DFT results

| crystal | symmetry | system | theory | result | experimental value |
|---|---|---|---|---|---|
| RhNbSi | Pnma | p-type transport | HSE06 with spin–orbit coupling | thermopower at 300 K for a doping level of 1e+18 cm⁻³ 9 uV/K; thermopower at 300 K for a doping level of 1e+19 cm⁻³ 9 uV/K; thermopower at 300 K for a doping level of 1e+20 cm⁻³ 10 uV/K; thermopower at 300 K for a doping level of 1e+21 cm⁻³ 9 uV/K | - |
| SrRuO3 | Pnma | - | r2SCAN | first moment of the normalized phonon density of states 305 1/cm; Debye temperature from the mean lattice vibrational frequency 585 K; maximum phonon gap width Δω_max 82 1/cm; zero-point vibrational energy 56.7 meV/atom; mass-specific isochoric heat capacity at 298 K 0.430 J/(g K) | Debye temperature = 368 K (orthorhombic distorted perovskite, ceramic, calorimetric, thermal relaxation calorimetry) |